Calculated properties

With MACE-MPA-0 (machine-learned potential), we obtain for YAuAl in F-43m, no. 216 a ΔEf of -0.6 eV atom⁻¹. With HSE06, we obtain for PbCdS2 in P3m1, no. 156 a theoretical band-gap energy of 1.9 eV. Calculations on WTeMoO9 in P-3m1, no. 164 (P-3m1 ordering, 0% unlike pairs) with r²SCAN (remark: doubtful: it includes the strain energy of another functional's geometry) yield a ΔEf of -1.7 eV atom⁻¹. With r²SCAN+D3(BJ), we obtain for In3Ga2AlP6 in C2 a reciprocal of the direction-averaged inverse hole effective mass of 0.235 mₑ. Calculations on zinc-blende GaAs in F-43m with r²SCAN0 yield a theoretical smallest direct gap of 1.808 eV. When it is measured, the band gap is 1.42 eV (sphalerite, 298 K). Calculations on Hf2Zr2Si3Ge in Pm, no. 6 with SevenNet-l3i5 (machine-learned potential) yield a frequency of the lowest Γ-point optical mode (negative values denote imaginary frequencies) of 86.77 cm-1. Calculations on lanthanum lutetium oxide in R-3c, no. 167 with PBEsol yield a unit-cell edge length a of 5.902 angstrom, a lattice parameter c of 14.17 angstrom, a density of 8.432 g cm⁻³ and a mean NN distance of 2.198 angstrom. Calculations on TiMo2SnSe8 in C2/m (-1% uniaxial strain along [001]) with GFN1-xTB (tight binding) (remark: doubtful: it relaxed to a cell whose proportions differ from the given one's by over 8%) yield a theoretical band-gap energy of 0.0 eV. With MACE-MPA-0+D3(BJ) (machine-learned potential), we obtain for Sr2HfTiO6 in I4/m, no. 87 an average volume per atom of 13 A^3/atom. With PBEsol, we obtain for Sr2HfSnO6 in P4/m, no. 83 (remark: doubtful: it includes the strain energy of another functional's geometry) a ΔEf of -2.9 eV atom⁻¹. Calculations on As3Se2S in P-3m1, no. 164 (P = 10 GPa) with PBEsol yield a volumetric strain of -11.02 %. Calculations on SnGeO4 in Cmmm (+1% biaxial strain in the (001) plane) with PBEsol yield an E_strained − E_unstrained of 1.913 meV atom⁻¹ and a half-trace of the in-plane stress tensor (compression negative) of 3.153 GPa. With SevenNet-l3i5 (machine-learned potential), we obtain for Ti2NiSi6 in Immm, no. 71 (remark: doubtful: it relaxed to a cell whose proportions differ from the given one's by over 8%) a VRH shear modulus G of 48.02 GPa and a polycrystalline Young's modulus (Hill) of 128.2 GPa. With PBE, we obtain for KSbO2 in C2/c, no. 15 a reciprocal of the direction-averaged inverse hole effective mass of 1.893 mₑ. With SevenNet-0 (machine-learned potential), we obtain for Sr4Hf3O10 in I4/mmm, no. 139 a compression modulus of 145 GPa. Calculations on In3Ga3As5Sb in Cm with PBE yield a unit-cell edge length a of 14.13 angstrom, a unit-cell edge length b of 4.267 angstrom, a lattice parameter c of 12.13 angstrom, a density of 5.265 g cm⁻³, a mean NN distance of 2.574 angstrom and a β (conventional cell) of 115.1 deg. Calculations on FePt2Ni9 in P4/mmm (+1% uniaxial strain along [001]) with EAM (force field) yield an E_strained − E_unstrained of 0.352 meV atom⁻¹ and a uniaxial stress σ (positive in tension) of 0.999 GPa. With PBEsol, we obtain for YInB2N4 in R3m, no. 160 a density of 5.258 g cm⁻³, a mean NN distance of 1.911 angstrom, a unit-cell edge length a of 2.824 angstrom, a lattice parameter c of 38.61 angstrom and an average distance from the B site to its 6 nearest neighbors of 2.202 angstrom. With HSE06@PBE, we obtain for Ba2ZrSnO6 in P4/mmm, no. 123 a theoretical smallest direct gap of 5.433 eV. Experiment gives BaZr0.5Sn0.5O3 (alloy, Pm-3m) a band gap of 4.2 eV (UV-vis diffuse reflectance at room temperature). With PBE, we obtain for PrAlSn in I41md an average DOS within approximately ±0.2 eV of the Fermi level of 2.194 states/eV per atom, a near-EF spin polarization of 82.71 % and a maximum site-projected spin moment of 2.139 μB. With HSE06@PBE, we obtain for ZrSiC2 in R3m, no. 160 (uniaxial strain ε = +1.5% along [0001]) a theoretical smallest direct gap of 1.794 eV. With PBE, we obtain for VO in R-3m an electron band mass of 0.75 mₑ. Calculations on CoCdSb2S2 in Pm, no. 6 (biaxial ε∥ = -2%, (001) plane) with PET-OMat-S (machine-learned potential) yield an average volume per atom of 21 A^3/atom. Calculations on Ti3NiSi4 in Pm, no. 6 (biaxial ε∥ = +1%, (001) plane) with PBEsol yield a maximum first-shell Ti–neighbour separation r_max of 2.848 angstrom and a strain along the (001) plane normal of -1.791 %.